Computed values

When a sheet of BiInSe3 [R3m] (3 layers) is calculated with PBEsol+D3(BJ) (remark: doubtful), the E_vac − E_CBM is 5.5 eV.
When a sheet of PtS2 [P-3m1] (1 layer) is calculated with HSEsol, the E_vac − E_CBM is 4.4 eV.
We ran PBE on an ultrathin sheet of ordered MgSbSe0.5S2.5 (remark: doubtful) and found that its E_vac − E_CBM is 5.0 eV.
We ran HSE06 on an ultrathin sheet of MgSn2GeO4 (remark: doubtful) and found that its E_vac − E_CBM is 2.5 eV.
When a B2NP(11-20) slab [#160] (8.7 Å thick) is calculated with r²SCAN, the E_vac − E_CBM is 4.5 eV.
When an ultrathin sheet of ZrPI [#156] (1 layer thick) is calculated with PBE+D3(BJ) (remark: doubtful), the E_vac − E_CBM is 4.8 eV.
We ran PBE on a zinc-blende tin carbide(110) slab (d_slab = 5.4 Å, hydrogen termination) and found that its E_vac − E_CBM is 2.4 eV.
When an ordered AlP0.4As0.6(11-20) slab [#160] (7.9 Å thick) is calculated with PBEsol, the E_vac − E_CBM is 4.4 eV.
When a thin (11-20)-oriented layer of BeSiP2 (ca. 11 Å thick, in the ordered crystal's own setting, outermost P sites occupied by Sb) is calculated with PBEsol+D3, the E_vac − E_CBM is 4.6 eV.
We ran LDA on an InAlCTe(11-20) slab [#160] (3.9 Å thick) and found that its E_vac − E_CBM is 3.8 eV.
When a sheet of CdZnBr4 [C2/m] (2 layers) is calculated with HSE06@PBE, the E_vac − E_CBM is 3.6 eV.
When the (010) surface of Li2GaAlO4 [C2/m] (7.1 Å film) is calculated with HSE06@PBE, the E_vac − E_CBM is 2.8 eV.
When an ultrathin sheet of ordered InSe0.5S0.5 [#160] (3-layer slab) is calculated with LDA (remark: doubtful), the E_vac − E_CBM is 5.2 eV.
When a SnSiGe(010) slab [#8] (d_slab = 4.2 Å, hydrogen termination) is calculated with PBE0, the E_vac − E_CBM is 2.5 eV.
When a CuPt-ordered InAs0.5Sb0.5(11-20) slab (4.5 Å thick) is calculated with PBEsol, the E_vac − E_CBM is 3.7 eV.
We ran PBE on an ordered Sn0.25Ge0.75(100) slab [#31] (d_slab = 6.3 Å, hydrogen termination) and found that its E_vac − E_CBM is 3.3 eV.
When an In2AlP3(010) slab [#44] (18.2 Å thick) is calculated with PBEsol, the E_vac − E_CBM is 4.1 eV.
We ran PBE on a sheet of PtTe2 and found that its E_vac − E_CBM is 4.0 eV.
When the (11-20) surface of 15R-ZnS [R3m] (5.7 Å film) is calculated with PBEsol, the E_vac − E_CBM is 3.5 eV. As measured, ZnS (cubic, F-43m) has an electron affinity of 3.9 eV (298 K).
We ran HSE06@PBE on a wurtzite zinc(II) selenide(10-10) slab (3.5 Å thick) and found that its E_vac − E_CBM is 3.3 eV. Experimentally, ZnSe (F-43m) has an electron affinity of 4.09 eV (300 K).
We ran HSE06 on an InGaAlSb3(11-20) slab [#156] (4.4 Å thick) and found that its E_vac − E_CBM is 3.5 eV.
We ran PBEsol on the (11-20) surface of InGa4Sb5 [R3m] (8.8 Å film) and found that its E_vac − E_CBM is 4.0 eV.
When an ultrathin sheet of BiSbTe3 [#11] (1 layer thick) is calculated with HSE06@PBE, the E_vac − E_CBM is 4.0 eV.
When a hexagonal indium(III) nitride(10-10) slab (6.1 Å thick) is calculated with PBE, the E_vac − E_CBM is 4.5 eV. Experiment gives InN (P63mc) an electron affinity of 5.8 eV (approximate).
When an ultrathin sheet of SnGe2S3Se3 [#157] (3-layer slab) is calculated with r2SCAN+rVV10 (remark: doubtful), the E_vac − E_CBM is 5.4 eV.
We ran PBE on an ordered Mg2Si0.5Ge0.5(101) slab [#123] (14.5 Å thick) and found that its E_vac − E_CBM is 2.9 eV.
We ran PBEsol on the (010) surface of HfSiO4 [Cmmm] (9.8 Å film) and found that its E_vac − E_CBM is 5.8 eV.
When a delafossite silver aluminum oxide(11-20) slab [#166] (8.7 Å thick) is calculated with r²SCAN, the E_vac − E_CBM is 3.7 eV.
We ran optB88-vdW on a (100) slab of ZrO2 (zirconium dioxide) [#29] (7.9 Å thick) and found that its E_vac − E_CBM is 3.8 eV. Measurements on ZrO2 (phase not stated) find an electron affinity of 2.5 eV.
When a SnMgO2(100) slab [#129] (7.8 Å thick) is calculated with PBE, the E_vac − E_CBM is 4.4 eV.
We ran PBEsol on an ultrathin sheet of In12TeSe10S and found that its E_vac − E_CBM is 4.3 eV.
When the (110) surface of rock-salt CaSe [Fm-3m] (6.2 Å film) is calculated with PBEsol, the E_vac − E_CBM is 2.8 eV. When CaSe (Fm-3m) is measured, the electron affinity is 2.32 eV (temperature dependence of conductivity and thermionic emission).